At the GGA-PBEsol level, rhombohedral ScInO3 [R3c, #161] shows a V/N of 12.1 Å^3/atom.

According to PET-OMat-S (machine-learned potential), orthorhombic ordered In0.5Al0.5P0.75As0.25 [Pmm2, #25] has a V/N of 24.1 Å^3/atom.

At the GGA-PBEsol level, CoNiH2 [P4/mmm] shows a V/N of 6.2 Å^3/atom.

At the GGA-PBEsol level, rhombohedral Mg2Pt3O8 [R-3m, #166] shows a V/N of 11.7 Å^3/atom.

According to r²SCAN, monoclinic Al3Ga3P2As3Sb [Cm, #8] has a V/N of 22.9 Å^3/atom.

According to GGA-PBE, orthorhombic ordered GaP0.75As0.25 [Amm2, #38] has a V/N of 21.9 Å^3/atom.

At the DFT-LDA level, monoclinic InSe shows a V/N of 24.7 Å^3/atom.

As measured, CaTiO3 (Pnma) has a volume of 11.18 Å³/atom (298 K, diffraction). At the rigid-ion Morse (force field) level, cubic perovskite CaTiO3 shows a V/N of 11.4 Å^3/atom.

At the MACE-MPA-0+D3(BJ) (machine-learned potential) level, Bi2SSe2 [R-3m] shows a V/N of 27.2 Å^3/atom.

When BPS4 (I222) is measured, the volume is 22.15 Å³/atom (diffraction). According to GGA-PBEsol, tetragonal BPS4 [I-4, #82] has a V/N of 18.5 Å^3/atom.

At the MACE-MPA-0 (machine-learned potential) level, Rb2BiAsO6 [Fm-3m] shows a V/N of 15.3 Å^3/atom.

According to PBEsol+D3(BJ), orthorhombic ordered Sn0.5Si0.5O2 [Pmmm, #47] has a V/N of 10.2 Å^3/atom.

According to GFN1-xTB (tight binding), GeCSi6 [Pm] has a V/N of 19.2 Å^3/atom.

At the GGA-PBEsol level, Ni3Ga [Pm-3m] shows a V/N of 11.0 Å^3/atom.

Experimentally, PdSi (Pnma) has a volume of 14.51 Å³/atom (diffraction). According to PET-OMAD-S (machine-learned potential), MnP-type PdSi has a V/N of 14.5 Å^3/atom.

When ScN (Fm-3m) is measured, the volume is 11.46 Å³/atom (diffraction). According to PET-OMat-S (machine-learned potential), zinc-blende ScN has a V/N of 14.7 Å^3/atom.